- Th₂S₃ (Pnma, No. 62): rVV10 net magnetic moment μ 0.00 μB/atom
- YbCl2 (Pbca): MACE-MPA-0 (a learned potential that was trained on PBE), at its own relaxed structure and not DFT's volume 24.3 Å^3/atom; vs measured: volume 25.61 Å³/atom (diffraction)
- Er2CdS4 (Fd-3m), on the r2SCAN structure: DD-r2SCANH (remark: 4f levels left out) calculated lowest direct bandgap 2.65 eV; vs measured: optical gap 1.8 eV (spinel, approximate, optical absorption)
- K₃Mo₁₀O₃₀ (C2/m, No. 12): DFT (LDA) unit-cell edge length a 17.780 Å, lattice parameter b 7.481 Å, unit-cell edge length c 9.675 Å, beta 117.04 deg